DFT (LDA) predicts that rhombohedral TaAlW$_5$Mo (space group R3m, No. 160) has a volume of 15 Å³/atom. PET-OMat-S (machine-learned potential) gives cubic YF$_3$ (space group Pm$\bar{3}$m, No. 221) a volume of 21 Å³/atom. Experimentally, YF3 (Pnma) has a volume of 11.95 Å³/atom (diffraction). DFT-r2SCAN predicts that tetragonal ordered Zr$_{0.5}$Ti$_{0.5}$N (space group P4/mmm, No. 123) (under biaxial strain of +2.25% in the (100) plane) has a volume of 11 Å³/atom. PET-MAD-S 1.6 (machine-learned potential) predicts that antiperovskite Sc$_3$BIn has a volume of 21 Å³/atom. As measured, it has a volume of 18.96 Å³/atom (diffraction). rev-vdW-DF2 gives tetragonal In$_2$Te$_5$ (space group I4/m, No. 87) a volume of 35 Å³/atom. When In2Te5 (C2/c) is measured, the volume is 35.19 Å³/atom (diffraction). DFT-PBEsol gives HfTi7Si8 (space group Fmmm) (+3% biaxial strain in the (100) plane) a volume of 15 Å³/atom. DFT-PBE gives monoclinic TiO (space group C2/m, No. 12) (under biaxial strain of -2% in the (001) plane) a volume of 11 Å³/atom. In the lab, unstrained TiO (C2/m) shows a volume of 10.80 Å³/atom (diffraction). DFT (LDA) predicts that cubic LiZnAuSn (space group F$\bar{4}$3m, No. 216) (pressurized to 1.5 GPa) has a volume of 16 Å³/atom. EAM (force field) gives NiCu9 (space group P-6m2) a volume of 12 Å³/atom. PET-MAD-S 1.6 (machine-learned potential) gives trigonal MgCd$_2$PAs (space group P3m1, No. 156) a volume of 22 Å³/atom. PET-OMat-S (machine-learned potential) gives FeCoZnSi (space group F-43m) (at 6 GPa) a volume of 12 Å³/atom. revPBE+D3(BJ) gives wurtzite CdTe a volume of 34 Å³/atom. In experiments on CdTe (F-43m), the volume is 34.01 Å³/atom (diffraction). PET-OMAD-S (machine-learned potential) gives orthorhombic TiSi (space group Cmmm, No. 65) (ε_[001] = -2%, uniaxial) a volume of 14 Å³/atom. rev-vdW-DF2 predicts that trigonal Ge$_2$Si$_3$C$_3$Sn$_2$ (space group P3m1, No. 156) (under biaxial strain of +1% in the (0001) plane) has a volume of 17 Å³/atom. DFT-r2SCAN gives trigonal HfMoN$_2$ (space group P$\bar{3}$m1, No. 164) (under biaxial strain of +1.6% in the (11$\bar{2}$0) plane) a volume of 11 Å³/atom. DFT-PBE predicts that tetragonal KLaCrO$_4$ (space group I4mm, No. 107) has a volume of 13 Å³/atom. MEAM (force field) gives Ni3Cu (space group I4/mmm) (-3% uniaxial strain along [110]) a volume of 11 Å³/atom. PBE+U gives LiMnTaO4 (space group P4322) a volume of 12 Å³/atom. DFT-PBEsol gives CuGaSTe (space group Aem2) a volume of 23 Å³/atom. PET-MAD-S 1.6 (machine-learned potential) gives hexagonal Nb$_5$N$_6$ (space group P6$_3$/mcm, No. 193) (under biaxial strain of -1.5% in the (10$\bar{1}$0) plane) a volume of 11 Å³/atom. Experiment gives unstrained Nb5N6 (P63/mcm) a volume of 11.02 Å³/atom (diffraction). PET-OMat-S (machine-learned potential) predicts that ZrWTi2N4 (space group P-3m1) has a volume of 11 Å³/atom. DFT-PBEsol gives orthorhombic CdZnSSe (space group Pmm2, No. 25) (ε_[010] = +3.6%, uniaxial) a volume of 24 Å³/atom. EAM (force field) gives CsCl-type FeTi a volume of 14 Å³/atom. As measured, it has a volume of 13.18 Å³/atom (diffraction). vdW-DF2 predicts that rhombohedral PbTiI$_6$ (space group R3, No. 146) has a volume of 42 Å³/atom.